Calculated properties

Calculations on monoclinic Cu2SiS3 in Cc, monoclinic (under biaxial strain of +1.5% in the (001) plane) with HSE06 yield a calculated smallest valence-to-conduction band gap at the same k-point of 2.449 eV. As measured, unstrained Cu2SiS3 (Cc) has a band gap of 2.56 eV (powder). Calculations on HfPdCuIn in F-43m (+4.5% biaxial strain in the (110) plane) with r2SCAN-L yield a density of states within about 0.2 eV of the Fermi energy of 0.425 states/eV per atom, an average Fermi velocity of 4.915 10⁵ m/s, a strain-induced change in total energy of 39.80 meV/atom and an average of the two in-plane principal stresses (tension taken as positive) of 7.655 GPa. With optB86b-vdW, we obtain for trigonal Al2Pt3PdZr2 in P3m1, trigonal a calculated band gap of 0.00 eV. With PBEsol, we obtain for tetragonal Pt2NbMg in P4/mmm, tetragonal a density of states within about 0.2 eV of the Fermi energy of 0.378 states/eV per atom. Calculations on monoclinic InTl3K2Cl6 in C2, monoclinic with PBEsol yield a lowest zone-center optical phonon frequency (negative if imaginary) of 16.34 cm^-1, an average high-frequency dielectric constant of 3.935 and a long-wavelength index of refraction (isotropic average) of 1.984. With PBEsol, we obtain for Ba2CoZnO2Se2 in P3m1 (remark: not the ground state) a calculated band gap of 0.17 eV. Calculations on monoclinic SnHgNa2Se2S2 in C2, monoclinic with PBEsol yield a mean nearest-neighbour (NN) distance of selenium for a coordination number of 4 of 2.733 Å and a mean nearest-neighbour (NN) distance of sulfur for a coordination number of 4 of 2.627 Å. With LDA, we obtain for Ba2Mg4Se5S in C2 (remark: doubtful: it includes the strain energy of another functional's geometry) a ΔH_mix relative to BaMg2S3 (Immm) and BaMg2Se3 (Immm) of 0.455 meV/atom. Calculations on trigonal Zn2Pt2Si in P-3m1, trigonal with SevenNet-0 (machine-learned potential) yield an E_f of -0.57 eV per atom. With HSE06, we obtain for orthorhombic Cd3Be2STe4 in Imm2, orthorhombic (under 8 GPa) a calculated smallest valence-to-conduction band gap at the same k-point of 2.092 eV. With r2SCAN+D4, we obtain for orthorhombic CdBaO2 in Pnma, orthorhombic an E_f of -2.09 eV per atom. With r2SCAN+D3(BJ), we obtain for TiF in R-3m (at 1.5 GPa) a relative volume change of -2.181 %. Calculations on triclinic AlGaZnS3O in P1, triclinic with HISS yield an average volume per atom of 18.6 Å3/atom. Calculations on cubic RuTiK2O6 in Fm-3m, cubic with PBEsol yield a lowest zone-center optical phonon frequency (negative if imaginary) of 186.7 cm^-1, an electron-phonon coupling constant λ of 0.224 and an electronic mean free path at T = 300 K of 8.174 nm. Calculations on orthorhombic VWC2 in Pmm2, orthorhombic with r2SCAN yield an average volume per atom of 9.8 Å3/atom. With mBJ, we obtain for tetragonal Na2KCsTe2 in P4mm, tetragonal a calculated band gap of 3.50 eV. Calculations on orthorhombic GaO in Imm2, orthorhombic with r2SCAN yield a lowest zone-center optical phonon frequency (negative if imaginary) of 142.6 cm^-1, an average high-frequency dielectric constant of 4.104 and a long-wavelength index of refraction (isotropic average) of 2.026. With LDA, we obtain for rock-salt ScS in Fm-3m (+2.4% uniaxial strain along [110]) (remark: without LO-TO splitting) a highest optical phonon frequency at Γ of 344 cm^-1. Calculations on orthorhombic GaAgRbF5 in Pmmm, orthorhombic (keeping the RbKGaF5 lattice) with DD-RSH-CAM yield a calculated smallest valence-to-conduction band gap at the same k-point of 9.553 eV. Calculations on cubic Al4N3P in P-43m, cubic (under 12 GPa) with HSE06 yield a calculated smallest valence-to-conduction band gap at the same k-point of 0.624 eV. Calculations on hexagonal Cu6CdSi in P-6m2, hexagonal with AM05 yield a density of states within about 0.2 eV of the Fermi energy of 0.311 states/eV per atom. With r2SCAN, we obtain for hexagonal SnInNi6 in P-6m2, hexagonal a density of states within about 0.2 eV of the Fermi energy of 1.033 states/eV per atom. Calculations on triclinic Zn3MgSi4As8 in P1, triclinic with PBEsol (remark: without LO-TO splitting) yield a highest optical phonon frequency at Γ of 406 cm^-1. Calculations on Zr4GeSn3 in P-43m with PBEsol yield an E_f of 0.56 eV per atom.